First-principles data

- orthorhombic strontium zirconate (Pnma): r²SCAN calculated band gap 4.26 eV
- InAlSe3 (R32), (10-10)-oriented surface, 5.9 Å film: GGA-PBE calculated band gap 1.19 eV
- Sr2H3NO6 (P-62m): PW91 calculated band gap 2.64 eV
- InGaAlN3 (Cm), (010)-oriented surface, 9.8 Å film: GGA-PBEsol calculated band gap 1.25 eV
- MoRe (R-3m), (10-10) surface, 4.8 Å film: GGA-PBE calculated band gap 0.00 eV; vs experiment: bulk MoRe (phase not stated): band gap = 0 eV (a metal, no gap)
- Cs2PtCl3I3 (R3m), (11-20)-oriented surface, 16.1 Å film: GGA-PBEsol calculated band gap 1.07 eV
- ordered Co2Hf0.5Zr0.5Si2 (C2/m), (010)-oriented surface, 3.7 Å film: RPBE calculated band gap 0.00 eV
- indium monosulfide (P-6m2), two-dimensional (2D) nanosheet, 2 layers: HSE06+D3(BJ) calculated band gap 2.27 eV; vs experiment: bulk InS (orthorhombic, Pnnm): band gap = 2.11 eV (single crystal, 10 K, optical absorption)
- In3TeSeS, two-dimensional (2D) nanosheet: HSE06@PBE calculated band gap 2.00 eV
- Sn2GeSeTe2 (P3m1), (11-20) surface, 4.3 Å film: revPBE calculated band gap 0.86 eV
- ordered ZnS0.5Te0.5 (P3m1), (11-20)-oriented surface, 6.1 Å film: HSE calculated band gap 3.04 eV; vs experiment: bulk ZnS0.5Te0.5 (alloy): band gap = 2.36 eV
- ordered WS1.5Se0.5 (Cm): GLLB-SC calculated band gap 1.34 eV
- TiBrCl (P4/nmm), (100) surface, 9.2 Å film: HSE calculated band gap 2.65 eV
- BiCl3 (Pm-3m): r²SCAN calculated band gap 1.50 eV
- HfTa2Nb2C5 (Imm2): GGA-PBE calculated band gap 0.00 eV
- ZrV2O6H2 (P-3m1), two-dimensional (2D) nanosheet, 1 layer: LAK calculated band gap 3.27 eV
- Au2InSnSb2 (R3m): GGA-PBE calculated band gap 0.00 eV
- zincblende aluminum phosphide (F-43m), (110)-oriented surface, 5.8 Å film: HSE calculated band gap 1.05 eV; vs experiment: bulk AlP (F-43m): band gap = 2.45 eV (300 K, indirect)
- 6H-zinc sulfide, (10-10)-oriented surface, 4.4 Å film: r2SCAN+D3(BJ)-ATM calculated band gap 1.09 eV; vs experiment: bulk ZnS (6H, P63mc): band gap = 3.84 eV
- HfTaSe4 (P2/m): LDA calculated band gap 0.00 eV
- B2Nb2SO7 (Cm): PBE0@PBE calculated band gap 3.14 eV
- InZnSiN3 (Cc): r2SCAN+rVV10 calculated band gap 1.95 eV
- Sr2SbVO6 (Fm-3m): GGA-PBEsol calculated band gap 0.00 eV
- β-Si3N4 (P63/m), (0001) surface, 5.9 Å film: PBE0@PBE calculated band gap 4.38 eV; vs experiment: bulk Si3N4 (amorphous): band gap = 5.0 eV (298 K)